Calculated properties

Calculations on tetragonal Na₃WO₄Cl [P4/nmm, no. 129] with HSEsol yield a volume of 16.3 Å³/atom. Experiment gives it a volume of 16.83 Å³/atom (293 K, diffraction).
Calculations on skutterudite CoSb₃ with B3LYP yield a volume of 24.2 Å³/atom. Experiment gives CoSb3 (Im-3) a volume of 23.69 Å³/atom (diffraction).